DFT results

compound  space group  system  method  remark  largest atomic spin magnetic moment [μB]  observed
CuCr4AlSe8  F-43m  -  AM05  -  3.189  -
Ba2OsBiO6  R-3  S substituting for O, 1 in 18  r²SCAN  not the ground state  1.609  -
monoclinic Co2P2O7  P2_1/c, No. 14  (0 1 0) facet, slab thickness = 9.7 Å  HISS  not the ground state  2.717  -
orthorhombic sodium cobalt fluoride NaCoF3  Pnma, No. 62  (1 0 0) facet, slab thickness = 8.4 Å  r²SCAN  not the ground state  2.696  -
CsNiBr3  P63/mmc  (11-20) surface, 7.4 Å film  PBEsol  -  1.370  -
tetragonal intermetallic TaFePt14  P4/mmm, No. 123  neutral vacancy on the platinum sublattice (site 3 of 5), calculated in a cell of 32 atoms  HSE06  -  3.836  -
monoclinic Al14GeP10Sb5  C2, No. 5  -  LDA  doubtful: the moment doesn't fit the electron count, so bands are partly filled on this k-mesh  0.079  -
trigonal potassium niobium bismuth oxide K3Nb2BiO9  P-3m1, No. 164  neutral vacancy on the niobium sublattice, calculated in a cell of 30 atoms  r²SCAN  doubtful: two programs disagree under PBEsol  0.892  -
monoclinic sodium chromium fluoride Na2CrF4  P2_1/c, No. 14  (0 1 0) facet, slab thickness = 14.0 Å  HSE06  -  3.307  -
orthorhombic perovskite KNbO3  -  substitutional germanium on the niobium site, 1/8 substitution  MS0  -  0.136  -
tetragonal vanadium molybdenum oxide VMoO5  P4/n, No. 85  substitutional tungsten on the molybdenum site, 1/4 substitution  HSE06  -  0.749  -
monoclinic InAl7P5As3  Cm, No. 8  neutral vacancy on the aluminum sublattice (site 7 of 7), calculated in a cell of 32 atoms  optPBE-vdW  doubtful: the cell, or its vacuum, may be too small for this result  0.213  -
monoclinic Cu4Ni2SiGeO10  Cm, No. 8  -  HSE06  -  1.735  -
rhombohedral thallium manganese tin chloride Tl2MnSnCl6  R-3, No. 148  -  BEEF-vdW  not the ground state  4.417  -
TlSe-type InGaTe2  I4/mcm  Fe substituting for Ga, 1 in 8  r²SCAN  -  3.548  -
monoclinic calcium chromium selenide CaCr2Se4  P2/m, No. 10  -  WC  -  3.032  -
triclinic CuWO4  P-1, No. 2  -  SCAN+rVV10  not the ground state  0.711  ordered moment 0.67 μB (triclinic cuproscheelite, for Cu)
tetragonal intermetallic Fe4Pt5Ni  P4/mmm, No. 123  -  HSE06  doubtful: the cells may be in different spin or electronic states, so their differences needn't come from the stated change  3.449  -
AgCoCl3  -  sheet  r²SCAN  -  2.551  -
tetragonal Ga2SbBi  P-4m2, No. 115  neutral vacancy on the bismuth sublattice, calculated in a cell of 32 atoms  sX-LDA  -  0.046  -
monoclinic SrFeO2Cl  C2/m, No. 12  (0 1 0) facet, slab thickness = 7.8 Å  HSE06  not the ground state  4.032  -
tetragonal magnesium cobalt nickel oxide Mg6CoNiO8  P4/mmm, No. 123  -  PBEsol+U  -  2.681  -
zircon-type YbVO4  -  (1 1 0) facet, slab thickness = 4.9 Å  r²SCAN  4f levels left out; 4f moments left out  0.000  -
BiFeO3  R-3c  -  HSE06  -  4.248  BiFeO3 (perovskite, R3c): ordered moment 3.7 μB (for Fe, neutron diffraction)
monoclinic VP2O7  P2_1, No. 4  -  r²SCAN+rVV10  -  0.871  -
orthorhombic strontium copper oxide SrCu3O4  Cmmm, No. 65  -  r²SCAN  -  0.573  -
tetragonal EuOBr  P4/nmm, No. 129  (1 0 1) facet, slab thickness = 10.6 Å  HSE06  -  5.973  -
monoclinic copper nickel oxide CuNiO2  C2/m, No. 12  (1 0 0) facet, slab thickness = 9.7 Å  HSE06  doubtful  1.659  -
cubic BaSrZrMnO6  F-43m, No. 216  -  WC  not the ground state  2.509  -
CaZnAsH  R-3m  neutral Ca interstitial, 56-atom cell  TM  -  0.001  -
monoclinic titanium manganese sulfide TiMn2S6  C2/m, No. 12  two-dimensional structure, 1L nanosheet  r²SCAN  -  3.062  -
trigonal barium iridium palladium oxide BaIrPdO6  P312, No. 149  (11-20) facet, slab thickness = 10.5 Å  HSE06  -  0.691  -